First-principles data

orthorhombic mercury dichloride (Pnma) by r2SCAN, corrected for spin-orbit coupling → E_f -0.80 eV/atom [measured: formation enthalpy -224.3 kJ/mol (298.15 K)]
orthorhombic RbYTe2O6 (Pnma) by HSEsol → E_f -1.96 eV/atom
CeCo3B2 (P6/mmm) by AM05 → longitudinal sound speed cl 6.91 km s⁻¹, transverse sound velocity 3.73 km s⁻¹, T_Debye 565 K [measured: Debye temperature 278 K (calorimetric, specific heat)]
In(OH)3 (R-3) by BLYP → lattice parameter a 11.603 Å, c-axis length 7.029 Å
tetragonal V5Ge3 (I4/mcm) by BLYP → cell volume per atom 14.5 Å³ per atom [measured: V5Ge3 (P63/mcm): volume 14.23 Å³/atom (diffraction)]
monoclinic W2YbLiO8 (P2/c) by r2SCAN+rVV10 → computed smallest direct gap 0.99 eV
NaCl-type indium(II) telluride by r2SCAN+D4 → lattice parameter a 6.201 Å [measured: a = 6.177 Å (298 K)]
scheelite-type strontium molybdate(VI) by LAK (remark: without LO-TO splitting) → highest-frequency Γ mode without LO–TO splitting 892 cm^-1 [measured: highest zone-centre phonon 886 cm⁻¹ (powder, FT-Raman)]
livingstonite (HgSb4S8) by LAK → lattice parameter a 22.369 Å, cell parameter along the b axis 4.440 Å, c-axis length 30.788 Å, lattice parameter β 103.91 degrees
cubic barium boride (Pm-3m) by AM05 → incompressibility 150 GPa
alpha-trimanganese tetroxide by HSE06+D3 (remark: D3 may have made this false; in its own antiferromagnetic order) → net magnetic moment μ 0.00 μB per atom [measured: saturation moment per atom 0.2643 μB (spinel, single crystal, magnetometry)]
rhombohedral Fe3Y (R-3m) by MACE-MPA-0 (a learned potential that was trained on PBE), at its own relaxed structure and not DFT's → E_f -0.06 eV/atom
inverse spinel magnesium ferrite (Imma) by PBE+D3 (remark: D3 may have made this false; without LO-TO splitting) → highest-frequency Γ mode without LO–TO splitting 623 cm^-1
θ-Al13Fe4 by optB88-vdW → net magnetic moment μ 0.00 μB per atom
monoclinic europium oxysulfate (C2/c) by rev-vdW-DF2 → cell volume per atom 12.5 Å³ per atom [measured: volume 12.36 Å³/atom (diffraction)]
cubic perovskite potassium manganese trifluoride by revPBE+D3 → incompressibility 56 GPa [measured: bulk modulus 64 GPa (cubic perovskite, 298 K, Murnaghan equation of state fit, X-ray diffraction under pressure)]
galena (lead sulphide) (Fm-3m) by DFT-PBE → computed bandgap energy 0.50 eV [measured: band gap 0.41 eV (direct)]
tetragonal copper(II) metaarsenite (P4_2/mbc) by r2SCAN+D4 → spin magnetic moment of Cu 0.69 μ_B
Y3Fe5O12 garnet by DFT-PBEsol → E_f -2.22 eV/atom [measured: formation enthalpy -4980 kJ/mol (cubic garnet, powder, 298 K, oxide melt drop solution calorimetry)]
dwornikite (NiSO4·H2O) by PBE+D3 (remark: D3 may have made this false) → computed bandgap energy 1.73 eV
ZnIn2Te4 (I-4), on the r2SCAN+rVV10 structure by QSGW → computed smallest direct gap 2.17 eV [measured: smallest direct gap 1.87 eV (reflectivity)]
wakefieldite (yttrium vanadate), r²SCAN-relaxed geometry by CAM-B3LYP → computed bandgap energy 7.63 eV [measured: band gap 3.5 eV (host of activated phosphor)]
inverse spinel CuFe2O4 (Imma) by HSE06+D3 (remark: D3 may have made this false; of the electrons alone, at long wavelengths) → index of refraction 2.34, optical anisotropy Δn 0.157
Heusler InTiPd2 by optB86b-vdW → spin magnetic moment of Ti 0.00 μ_B